DFT results

Within rSCAN, Hf2TiN3 [#139] is found to have a calculated band gap of 0.00 eV. The (1 0 0) face of GaSb [#119] (16.4 Å thick film) was studied in DFT (PBE), where its calculated band gap equals 0.00 eV. As measured, bulk GaSb (sphalerite, F-43m) has a band gap of 0.7 eV. Within r2SCAN+D3(BJ), the (110) surface of InAlN2 [I-42d] (10.0 Å film) is found to have a calculated band gap of 1.39 eV. Experiment gives Al0.5In0.5N (alloy, wurtzite, P63mc) an optical gap of 2.56 eV (film, sputtered on sapphire, degenerate n-type 10^20-10^21 cm-3, Burstein-Moss shifted). Sc2Pt3Si2 [Pbam] was studied in DFT-LDA, where its calculated band gap equals 0.00 eV. Within DFT (PBEsol), the (110) surface of Li2PtSb [F-43m] (13.5 Å film) is found to have a calculated band gap of 0.00 eV. A nanosheet of TiS2 [#164] (2-layer stack) was studied in r2SCAN meta-GGA, where its calculated band gap equals 0.00 eV. As measured, TiS2 (P-3m1) has a band gap of 1.0 eV (film, 1 layer, ARPES). Within DFT (PBE), the (0 0 1) face of Ru2Ni2Cu [#12] (5.4 Å thick film) is found to have a calculated band gap of 0.00 eV. Within r2SCAN+rVV10, the (1 0 0) face of ScTaRu2Si2 [#31] (8.0 Å thick film) is found to have a calculated band gap of 0.00 eV. Within LAK, Al4AsP3 [#215] is found to have a calculated band gap of 2.06 eV. Within HSE06@PBE, the (1 0 0) face of YGaAlN3 [#4] (5.1 Å thick film) is found to have a calculated band gap of 2.54 eV. The (100) surface of Ta2AsP [Imm2] (5.0 Å film) was studied in r2SCAN meta-GGA, where its calculated band gap equals 0.00 eV. Within r2SCAN+rVV10, a sheet of CdCl2-type CoCl2 [R-3m] (3 layers) is found to have a calculated band gap of 1.52 eV. When CoCl2 (R-3m) is measured, the band gap is 3.9 eV (film, 1 layer, scanning tunnelling spectroscopy at low temperature). Within PW91, the (1 1 1) face of antifluorite Mg2Pb (4.0 Å thick film) is found to have a calculated band gap of 0.00 eV. Within HSE06@PBE, the (110) surface of SnSiGe2 [I-42d] (4.1 Å film, hydrogen-capped) is found to have a calculated band gap of 2.54 eV. Within DFT (PBE), the (101) surface of anti-ThCr2Si2-type Ce2BiO2 [I4/mmm] (7.7 Å film) is found to have a calculated band gap of 0.00 eV. InGa3As2Sb2 [#6] was studied in RPBE, where its calculated band gap equals 0.00 eV. Within DFT (PBEsol), the (1 1 0) face of VAu4 [#87] (9.0 Å thick film) is found to have a calculated band gap of 0.00 eV. The (0 1 0) face of SnGe2Te3 [#8] (4.2 Å thick film) was studied in DFT (PBE), where its calculated band gap equals 0.49 eV. In4GaSb5 [#44] was studied in r2SCAN meta-GGA, where its calculated band gap equals 0.00 eV. Experimentally, Ga0.2In0.8Sb (alloy, F-43m) has a band gap of 0.23 eV (polycrystal, 300 K, electrical and optical). Within HSE06 hybrid DFT, the (1 1 0) face of RuGe [#221] (17.2 Å thick film) is found to have a calculated band gap of 0.00 eV. Experimentally, bulk RuGe (B20 cubic, P213) has a band gap of 0.15 eV (ceramic, electrical resistivity). Within DFT (PBEsol), CSi2 [Imma] is found to have a calculated band gap of 0.00 eV. LaScO3 [C2/m] was studied in HSE06 hybrid DFT, where its calculated band gap equals 4.79 eV. Experiment gives LaScO3 (Pnma) a band gap of 6.0 eV (onset of optical conductivity). Within DFT-LDA, the (111) surface of Ag [Fm-3m] (12.0 Å film) is found to have a calculated band gap of 0.00 eV. When bulk Ag (Fm-3m) is measured, the band gap is 0 eV (a metal, no gap). The (1 1 0) face of AlAs (12.2 Å thick film) was studied in HSE06@PBE, where its calculated band gap equals 1.71 eV. In the lab, bulk AlAs (F-43m) shows a band gap of 2.2 eV (298 K). Within PBE+D3, a nanosheet of In2Te3 [#166] (1-layer) is found to have a calculated band gap of 0.00 eV. In experiments on bulk In2Te3 (α, F-43m), the band gap is 1.1 eV (298 K). A nanosheet of W3MoS6Se2 [#8] (2-layer stack) was studied in HSE06 hybrid DFT, where its calculated band gap equals 1.73 eV. A (100)-oriented slab of RbGaF4 (around 7 Å in thickness, indices relative to the ordered structure's axes, outermost F exchanged for H) was studied in HSE06@PBE, where its calculated band gap equals 7.70 eV. Within DFT (PBE), the (0 1 0) face of Ba3Cd2As4 [#12] (9.3 Å thick film) (remark: doubtful: the gap is so narrow that the bands may be crossed or inverted) is found to have a calculated band gap of 0.07 eV. Within HSEsol, the (0 1 0) face of TiSiN2O [#9] (5.8 Å thick film) is found to have a calculated band gap of 3.21 eV. The (0 0 1) face of perovskite NaZnF3 (8.1 Å thick film) was studied in HSE06@PBE, where its calculated band gap equals 6.12 eV. Within HSE06@PBE, the (11-20) face of MgZnSSe [#156] (8.1 Å thick film) is found to have a calculated band gap of 3.56 eV. Within HSE06@PBE, WSSe [#160] is found to have a calculated band gap of 1.24 eV. In the lab, WSSe (R3m) shows an optical gap of 1.84 eV (film, 1 layer, photoluminescence band centre).